## c-BN, -1% uniaxial deformation along [111]
HSE06+BSE results
refractive index at 589 nm with excitons: 2.240
observed: unstrained BN (zincblende, F-43m): refractive index = 2.1

## rock-salt MgSe (Fm-3m, No. 225), +5.4% [110]/[001] shear strain
G0W0+BSE results
refractive index at 589 nm with excitons: 2.693
observed: unstrained MgSe (rock salt, Fm-3m): refractive index = 2.44 (at 589 nm)

## HfZrO4 (Pmmn)
HSE06+BSE results
refractive index at 589 nm with excitons: 2.305

## AlGeO3 (P-31m), at 5 GPa
G0W0+BSE results
refractive index at 589 nm with excitons: 1.806

## Be₂SSe (P-4m2, No. 115), +1.6% uniaxial deformation along [110]
HSE06+BSE results
refractive index at 589 nm with excitons: 2.555

## MgSiO3 (R3c)
HSE06+BSE results
refractive index at 589 nm with excitons: 1.861
observed: MgSiO3 (clinoenstatite): refractive index = 1.654 (at 589 nm, single value for biaxial crystal)

## KLuO2 (P63/mmc), +6.75% shear strain between [1-100] and [11-20]
HSE06+BSE results
refractive index at 589 nm with excitons: 1.980

## ZnMg₂S₃ (Cc, No. 9)
HSE06+BSE results
refractive index at 589 nm with excitons: 2.323

## C (Fd-3m, No. 227), ε_biax = -1.5% in the (110) plane
HSE06+BSE results
refractive index at 589 nm with excitons: 2.494
observed: unstrained C (diamond, Fd-3m): refractive index = 2.41 (at 600 nm)

## GaAl2N3 (Imm2), at 12 GPa
HSE06+BSE results
refractive index at 589 nm with excitons: 2.264
observed: GaAl2N3 (alloy, P63mc): refractive index = 2.211 (film, along c, prism coupling at 632.8 nm)

## CdSr₂O₃ (P-3m1, No. 164)
HSE06+BSE results
refractive index at 589 nm with excitons: 2.218

## Al₂InScN₄ (P2/m, No. 10)
HSE06+BSE results
refractive index at 589 nm with excitons: 2.679

## NbSbP2O10 (P4mm), -0.8% biaxial strain in the (001) plane
HSE06+BSE results
refractive index at 589 nm with excitons: 1.940

## GaAl₃O₆ (Pc, No. 7), +2% uniaxial deformation along [010]
HSE06+BSE results
refractive index at 589 nm with excitons: 1.925

## Bi₂SrO₆ (P-31m, No. 162), pressure: 12 GPa
HSE06+BSE results
refractive index at 589 nm with excitons: 2.239

## YAl2ScO6 (P1)
HSE06+BSE results
refractive index at 589 nm with excitons: 1.992